titanium aluminum carbide Ti3AlC2 (P6_3/mmc) / GGA-PBEsol / density of states within about 0.4 eV of the Fermi level: 0.323 states/eV per atom / shear modulus (Hill average): 135.4 GPa / Young's modulus (Hill average): 320.2 GPa / elastic constant C11: 374.6 GPa / elastic constant C12: 80.95 GPa / elastic constant C13: 74.25 GPa [experimental value: shear modulus = 124 GPa, Young's modulus = 297 GPa]
cubic perovskite LaAlO3, uniaxial strain ε = +3% along [110] / r²SCAN / density: 6.426 g/cm³ / mean distance to the nearest neighbour: 2.052 Å / shortest distance from La to its first shell of neighbours: 2.673 Å / longest distance from La to its first shell of neighbours: 2.758 Å / mean transverse strain: -0.599 % [experimental value: unstrained LaAlO3 (perovskite, R-3c): density = 6.532 g/cm³ (from unit-cell volume)]
ordered Cd0.5Zn0.5O (P3m1) / AM05 (remark: without LO-TO splitting) / highest zone-center phonon: 538 cm-1
zinc indium aluminum oxide Zn2InAl3O8 (Cm), (010) plane strained biaxially by -4.5%, remaining dimensions unchanged / SevenNet-0 (machine-learned potential) / energy relative to the unstrained cell: 59.04 meV/atom / mean in-plane stress, positive in tension: -21.38 GPa
Al4SbPAs2 (Pm) / GGA-PBEsol / formation energy: -0.34 eV/atom
Pt2GeSi (Pmn21), -0.75% biaxial strain in the (010) plane / PET-MAD-S 1.6 (machine-learned potential) / volume: 15.7 Å³/atom
tetragonal BaO2, (100) in-plane biaxial strain of +1.6% / MACE-MPA-0 (machine-learned potential) / volume: 17.7 Å³/atom [experimental value: unstrained BaO2 (I4/mmm): volume = 16.33 Å³/atom (diffraction)]
yttrium aluminum selenide YAlSe3 (R-3c) / GGA-PBE / calculated band gap: 0.73 eV
ordered Sc0.5Ga0.5N (R-3m), (10-10) in-plane biaxial strain of -0.5% / r²SCAN / volume: 10.4 Å³/atom
magnesium zirconium titanium oxide Mg2ZrTiO6 (P4/mmm) / GGA-PBEsol / density: 3.843 g/cm³ / mean distance to the nearest neighbour: 2.101 Å / lattice constant a: 5.557 Å / lattice constant c: 3.970 Å / mean distance from the Mg site to its 12 nearest neighbours: 2.789 Å
barium hafnium oxide Ba2HfO4 (I4/mmm) / HSE06@PBE / calculated smallest direct gap: 5.184 eV
ordered InP0.5As0.5 (R3m) / r2SCAN+D3(BJ) / hole mass (harmonic mean over directions): 0.103 m_e / shear modulus (Hill average): 31.60 GPa / Young's modulus (Hill average): 81.60 GPa / elastic constant C11: 114.3 GPa / elastic constant C12: 43.95 GPa
ordered GaAs0.25Sb0.75 (Fmm2) / MACE-MPA-0 (machine-learned potential) / volume: 28.2 Å³/atom
Sn3GeO8 (C2/m), +3% biaxial strain in the (001) plane / r²SCAN / electron effective mass: 0.18 m_e
hafnium zirconium titanium nitride HfZr2TiN4 (Pmm2), uniaxial strain ε = +0.75% along [100] / PET-MAD-S 1.6 (machine-learned potential) / volume: 11.5 Å³/atom
NaHZnP2O7 (P-1), +3% axial strain along [100] at fixed cross-section / GGA-PBE / electron effective mass: 0.49 m_e
ordered Sc0.5In0.5N (P3m1) / GGA-PBEsol (remark: doubtful) / hole mass (harmonic mean over directions): 0.580 m_e
hafnium tin sulfide Hf2SnS6 (P-3m1) / GGA-PBE / calculated band gap: 0.91 eV
TaSiC2 (P3m1) / PET-OMat-S (machine-learned potential) / bulk modulus: 194 GPa
ordered CdS0.6Se0.4 (R3m), (0001) in-plane biaxial strain of +1% / PET-OMAD-S+D3(BJ) (machine-learned potential) (remark: without LO-TO splitting) / highest zone-center phonon: 298 cm-1
L10 PdCo, (110)-layered antiferromagnetic order / GGA-PBEsol / magnetic moment: 0.00 μB/atom [experimental value: PdCo (alloy, Fm-3m): saturation moment per atom = 1.165 μB (magnetic induction)]
MoWSe6 (P4mm) / GGA-PBE (remark: doubtful) / density of states within about 0.2 eV of the Fermi level: 0.323 states/eV per atom
strontium hydride SrH2 (Fm-3m) / PW91 / calculated smallest direct gap: 2.848 eV
TaNbW2C4 (P2/m), -0.5% biaxial strain in the (100) plane / GGA-PBE / volume: 10.8 Å³/atom